Computed values

PET-OMat-S+D3(BJ) (machine-learned potential) run on elemental selenium [P3_121, #152] finished: atomic volume = 25.3 Å^3/atom; vs experiment: volume = 27.26 Å³/atom (diffraction)
DFT-PBE run on Al8P2N3Sb3 [P3m1, #156] finished: atomic volume = 18.6 Å^3/atom
DFT-PBEsol run on B2 YRh finished: volumetric mass density = 8.198 g cm⁻³, average nearest-neighbor distance = 2.933 Å, a-axis length = 3.387 Å, mean bond length between the Y site and its 8 nearest neighbours = 2.933 Å; vs experiment: a = 3.409 Å
DFT-PBEsol run on InVC2 [R3m, #160] finished: ΔHf = 0.68 eV per atom
rVV10 run on SnPt2WS8 [Cm] finished: atomic volume = 20.9 Å^3/atom
WC run on ferroelectric lithium metatantalate finished: atomic volume = 10.6 Å^3/atom; vs experiment: volume = 10.56 Å³/atom (diffraction)
DFT (r2SCAN) run on TeMoO6 [P4mm, #99] finished: lowest zone-center optical phonon frequency (negative if imaginary) = -116.0 cm^-1
DFT (LDA) run on ordered Al0.25In0.75N [Cm, #8], -1.5% biaxial strain in the (010) plane finished: atomic volume = 13.6 Å^3/atom
PBE+D3(BJ) run on Au2AlGaSe2Te2, isolated sheet (remark: doubtful) finished: electron affinity (EA) = 5.13 eV
DFT (r2SCAN) run on InAl3AsBi3 [Cm], -2.4% biaxial strain in the (001) plane finished: strain energy Es = 9.697 meV per atom, mean in-plane normal stress in the tension-positive convention = -2.141 GPa
rev-vdW-DF2 run on AlBP2 [C2/m, #12], -1% uniaxial strain along [010] finished: maximum distance from B to its first-shell neighbors = 2.129 Å, average lateral strain = 0.162 %
DFT-PBE run on AlInNSb [Pmm2, #25] (remark: without LO-TO splitting) finished: highest phonon wavenumber at q = 0 (without LO–TO splitting) = 699 cm^-1
DFT-PBEsol run on Ti4Co5Ni [P4/mmm, #123], +1% biaxial strain in the (110) plane finished: density of electronic states g(E) within roughly 0.2 eV on either side of the Fermi level = 1.179 states/eV per atom, spin polarization ratio near the Fermi energy = -18.88 %, maximum site-projected spin moment = 0.501 Bohr magnetons, strain energy Es = 2.722 meV per atom, mean in-plane normal stress in the tension-positive convention = 3.357 GPa
DFT-PBE run on PtCuSn2 [Pnnm, #58], +3% biaxial strain in the (001) plane, other dimensions held (remark: doubtful) finished: mean in-plane normal stress in the tension-positive convention = 5.560 GPa
PET-OMAD-S+D3(BJ) (machine-learned potential) run on InGaSe2 [P63mc] finished: lowest zone-center optical phonon frequency (negative if imaginary) = 19.28 cm^-1
DFT-PBEsol run on ordered In0.5Ga0.5Sb [P1, #1], Cm order with 58% unlike pairs finished: energy relative to the ordered P3m1 structure = -5.155 meV per atom
DFT-PBE run on V2NbMoO8 [Cmmm, #65], +1% biaxial strain in the (100) plane finished: density of electronic states g(E) within roughly 0.4 eV on either side of the Fermi level = 0.515 states/eV per atom, spin polarization ratio near the Fermi energy = 63.76 %, maximum site-projected spin moment = 1.467 Bohr magnetons, strain energy Es = 2.981 meV per atom, mean in-plane normal stress in the tension-positive convention = 4.412 GPa
DFT (LDA) run on ordered Ta0.5Nb0.5N [P-6m2, #187] (remark: doubtful: it includes the strain energy of another functional's geometry) finished: ΔHf = -1.54 eV per atom
HSEsol run on Sb2GaAs3 [P3m1, #156] finished: calculated band-gap energy = 0.00 eV
DFT-PBEsol run on rock-salt zirconium(III) nitride finished: elastic stiffness coefficient c44 = 124.7 GPa, ν (Hill average) = 0.249, polycrystalline longitudinal sound velocity = 8.104 km s⁻¹, vt (polycrystal) = 4.683 km s⁻¹, Debye temperature from elastic constants = 680.1 K; vs experiment: C44 = 138 GPa (rock salt), Poisson's ratio = 0.22 (sound velocity), Debye temperature = 515 K (B1, calorimetric, computed per mole of metal atoms, not per mole of all atoms, low-temperature specific heat)
SevenNet-0 (machine-learned potential) run on Nb2Se3 [P21/m], -1% biaxial strain in the (001) plane finished: strain energy Es = 1.500 meV per atom, mean in-plane normal stress in the tension-positive convention = -1.179 GPa
PBE+D3(BJ) run on CuInF4 [C2/m, #12] finished: atomic volume = 14.4 Å^3/atom
MACE-MPA-0 (machine-learned potential) run on HfZr2C3 [P-3m1, #164] finished: ΔHf = -0.93 eV per atom
DFT-PBEsol run on La4HfZr2O12 [R-3], -1% uniaxial strain along [11-20] finished: atomic volume = 13.4 Å^3/atom
DFT-PBEsol run on MgCdZn2S4 [Pm] finished: directional harmonic mean hole mass ⟨1/mh*⟩⁻¹ = 0.505 m_e
GFN1-xTB (tight binding) run on ordered Sn0.25Ge0.75 [P-4m2, #115], -1% uniaxial strain along [110] finished: strain energy Es = 0.464 meV per atom, uniaxial stress (tension positive) = -0.585 GPa
DFT (r2SCAN) run on potassium tetrafluorocuprate(II) [I4/mmm, #139] (remark: not the ground state) finished: net spin moment = 0.00 μB/atom
DFT-PBE run on In2GaAlSe6 [Cm] finished: atomic volume = 31.6 Å^3/atom
PBE+D3(BJ) run on K3NaTe2O6 [P-3, #147] finished: electron effective mass = 1.19 m_e
DFT (r2SCAN) run on Mg2ZnO3 [P-3m1, #164] finished: calculated direct band gap = 3.981 eV
DFT-PBEsol run on Mg4AsF5 [P31m] (remark: doubtful: the cell's symmetry or starting geometry may have kept it from a lower structure) finished: ΔHf = -2.45 eV per atom
DFT-PBE run on Cu3TaAs2I2 [Cmm2], +0.75% biaxial strain in the (010) plane finished: electron effective mass = 1.29 m_e